Calculations on C2 Cu1 N2 S2 (P2₁/c, No. 14) with r2SCAN yield a largest spin moment on one atom of 0.516 μB. Experiment gives C2 Cu1 N2 S2 (triclinic chain structure, P-1) an ordered moment of 0.3 μB (for Cu, 1.4 K, powder neutron diffraction).
Calculations on the iron nickel zinc nitride FeNi₂ZnN (P4/mmm, No. 123) with HSE12s (remark: doubtful) yield a largest spin moment on one atom of 3.191 μB.
With HSEsol, we obtain for GdCuOSe (P4/nmm) (+2.25% uniaxial strain along [100]) a largest spin moment on one atom of 6.924 μB, an energy relative to the unstrained cell of 3.984 meV/atom and a uniaxial stress, positive in tension of 3.474 GPa.
With MN15-L, we obtain for MnS (Cmc21) a largest spin moment on one atom of 4.416 μB. In experiments on MnS (α, Fm-3m), the ordered moment is 5 μB (for Mn, 4.2 K).